We ran SevenNet-l3i5 (machine-learned potential) on the neutral In vacancy (6-fold site) in BaSrIn2O5 [No. 9] (36-atom cell, chemical potentials of the pure elements) and found that its formation energy E_f is 6.73 eV. When Li2MgTl [No. 225] is calculated with DFT (PBEsol), the cell length a is 6.660 Å, the ρ_calc is 5.453 g/cm³, the average nearest-neighbor distance ⟨dNN⟩ is 2.884 Å and the shortest interatomic contact is 2.884 Å. Experimentally, it has a = 6.803 Å (diffraction). When TiW (010) [No. 65] (6.8 Å thick) is calculated with r2SCAN meta-GGA, the work function φ is 4.74 eV. We ran PW91 on the (100) surface of TiVO4 [P-421m] (9.1 Å film) and found that its maximum atom-resolved spin moment is 1.378 μB. When the neutral vanadium vacancy in VSe2 [No. 164] (24-atom cell, V-rich growth conditions) is calculated with PBE+D3(BJ), the formation energy E_f is 3.47 eV. When HfZr2N4 [No. 122] is calculated with PET-OMat-S (machine-learned potential), the bulk elastic modulus is 126 GPa. We ran PW91 on ordered In0.5Ga0.5N (11-20) [No. 160] (5.1 Å thick) (remark: doubtful: it includes the strain energy of another functional's geometry) and found that its surface energy is 1.40 J m-2. When SbSBr [No. 62] is calculated with PBE0, the calculated largest spacing between adjacent energy levels near the Fermi level is 3.014 eV and the calculated HOMO-LUMO energy gap ΔEHL is 3.014 eV. Experiment gives SbSBr (Pnma) a band gap of 2.2 eV (single crystal, photoconductivity spectrum). We ran r2SCAN meta-GGA on the neutral Te vacancy (site 1 of 2) in Zr3Se4Te2 [No. 156] (36-atom simulation cell) (remark: doubtful) and found that its DOS within ~0.4 eV of EF is 0.292 states/eV per atom. When RbAgC2N2 [No. 148] is calculated with DFT (PBE), the V/N is 27.6 Å³ per atom. We ran PET-OMat-S (machine-learned potential) on Ta3Ge2Si4 [No. 21] (remark: without LO-TO splitting) and found that its highest Γ-point phonon frequency is 392 cm⁻¹. We ran PBE0@PBE on ordered GaP0.5As0.5 [No. 156] and found that its calculated Eg^dir is 2.298 eV. In experiments on GaP0.5As0.5 (alloy, F-43m), the smallest direct gap is 2.04 eV (polycrystal, 1e+17 carriers per cm³, 300 K, electroreflectance). We ran PBEsol+D3 on an isolated sheet of ZnPS3 [No. 12] (2 layers thick) and found that its ionisation energy is 5.98 eV. When Heusler FeCo2Ge [Fm-3m] is calculated with DFT (PBEsol), the average vF is 2.548 10⁵ m/s and the maximum atom-resolved spin moment is 2.752 μB. When a sheet of CaCdBr4 [C2/m] (1 layer) is calculated with PBE+D3(BJ), the average nearest-neighbor distance ⟨dNN⟩ is 2.825 Å, the thickness excluding van der Waals radii is 3.233 Å, the cell length a is 4.097 Å and the lattice constant b is 7.060 Å. When Sc2PdPtSb2 [P-4m2] is calculated with PW91 (remark: doubtful: the gap is so narrow that the bands may be inverted), the reciprocal of the direction-averaged inverse hole effective mass is 0.256 m_e. We ran DFT (PBEsol) on CaMgO4 [No. 14] and found that its θD from elastic constants is 543.6 K. When zinc blende AlP (110) (7.7 Å thick) is calculated with DFT (PBEsol), the ionisation energy is 5.78 eV. We ran DFT (PBEsol) on t-HfO2 (100) (3.6 Å thick) and found that its ionisation energy is 6.10 eV. We ran DFT-LDA on TiMo3C2N2 (11-20) [No. 164] (7.1 Å thick) and found that its surface energy is 3.50 J m-2. We ran RPBE on the (110) surface of MoCoSi [F-43m] (9.7 Å film) (remark: doubtful) and found that its DOS within ~0.2 eV of EF is 0.576 states/eV per atom. We ran MACE-MPA-0 (machine-learned potential) on rhombohedral NaNbO3 [No. 161] and found that its V/N is 12.6 Å³ per atom. In experiments on it, the volume is 11.93 Å³/atom (84 K, diffraction). When YNbO4 (001) [No. 13] (10.5 Å thick) is calculated with DFT (PBEsol), the ionisation energy is 7.22 eV. We ran DFT (PBEsol) on C [Fd-3m] and found that its calculated band gap is 4.00 eV. In the lab, it shows a band gap of 5.33 eV (diamond).